Computed values

Ti3B6H [P31m, No. 157] by r2SCAN -> atomic volume 7.9 Å³ per atom
PdHoGe [Imm2, No. 44] by r2SCAN -> atomic volume 19.1 Å³ per atom
K6Zn2O5 [C2/m] by HSE06 -> calculated smallest direct band-gap energy Eg,dir 2.99 eV
rock salt scandium phosphide by r2SCAN -> volumetric mass density 3.35 g/cc, formation energy with respect to competing phases -267 meV per atom, crystal binding energy relative to isolated atoms 5.40 eV/atom, density of states at the Fermi level 0.10 per eV per atom [expt.: density = 3.365 g/cm³ (NaCl type, powder, x-ray density), cohesive energy = 1062 kJ/mol (heats of formation)]
SnK2TeO6 [R3, No. 146] by r2SCAN -> atomic volume 15.5 Å³ per atom
ThB2C [R-3m], (01-12) surface by r2SCAN+rVV10 -> specific surface energy 1.95 J/m^2
zinc blende beryllium sulphide [F-43m, No. 216] by HSE06 -> calculated smallest direct band-gap energy Eg,dir 6.81 eV, volumetric mass density 2.38 g/cc, formation energy with respect to competing phases -1197 meV per atom [expt.: density = 2.36 g/cm³ (cubic, 298 K)]
ThOs2Si2 [I4/mmm], interstitial H by PBEsol -> binding energy for single-H insertion 0.05 eV, volume change on inserting one H atom 2.4 Å^3, M_tot(host cell + one H atom) − M_tot(host cell) 0.00 μ_B
inverse perovskite PbCa3O by r2SCAN -> volumetric mass density 5.04 g/cc, formation energy with respect to competing phases -47 meV per atom, crystal binding energy relative to isolated atoms 4.15 eV/atom
CoMgGe [P4/nmm, No. 129] by r2SCAN -> atomic volume 15.1 Å³ per atom
W2Ba3O9 [P63/mmc, No. 194] by r2SCAN -> E_f -2.92 eV/atom
TiPtBa2O6 [Fm-3m, No. 225] by r2SCAN -> atomic volume 12.9 Å³ per atom
Pt3Pd/Ru(0001) surface at 2000 Pa and 60 °C by VASP (RPBE) -> lowest energy of exchange with the subsurface layer 0.81 eV, activation energy for O + H 1.00 eV, energy barrier for the OH + H reaction 0.65 eV, log10(cleaning time/s) 2.18
AlK5S4 [I222, No. 23] by HSE06 -> calculated VBM–CBM gap 3.33 eV
CuSbI [P-3m1, No. 164] by HSE06 -> calculated VBM–CBM gap 1.60 eV
In2BaO4 [Pnma, No. 62] by r2SCAN+rVV10 -> atomic volume 14.1 Å³ per atom [expt.: In2BaO4 (P21/c): volume = 14.68 Å³/atom (diffraction)]
HCC-Si(NH)-O-Si-CH3 dimer structure (ε = −1%) by PBE -> strain and steric energy 1.26 eV per dimer, IP 3.45 eV
AlSb with 28% GaSb, doped with 10^20.7 cm⁻³ Zn, grown at 700 °C with anion share 0.7 and 10^−1 bar of hydrogen, annealed at 450 °C by our DFT code (r2SCAN) (remark: in holes, at the solubility limit) -> doping limit in cm⁻³ (log10) 20.62
NiLaBC [P4/nmm, No. 129] by r2SCAN -> net spin moment 0.00 μB/atom
dilute solid solution of antimony in silver held at 400 °C and −1.5 GPa by PBEsol energies in the five-frequency model (remark: positive pressure is hydrostatic tension) -> overall activation energy for diffusion of solute atoms 1.71 eV
CuK2P [Cmcm, No. 63] by r2SCAN+rVV10 -> E_f -0.43 eV/atom
PbTiB2O6 [R-3, No. 148] by r2SCAN+rVV10 -> E_f -2.62 eV/atom
GaAs with Zn impurities at 10^17 cm⁻³, grown at 700 °C under conditions corresponding to 0.4 on a scale from anion-poor (0) to anion-rich (1) by HSE (33% exact exchange) defect energies in mass action -> log10 p (cm^-3) 16.98, supersaturation of the dopant -1.03 eV
α-Al2O3 after addition of 1 Hf, 2 O and 1 H and removal of 1 Al (charge state +2, configuration 530232) by our DFT code (PBEsol) -> energy relative to the initial configuration -1.18 eV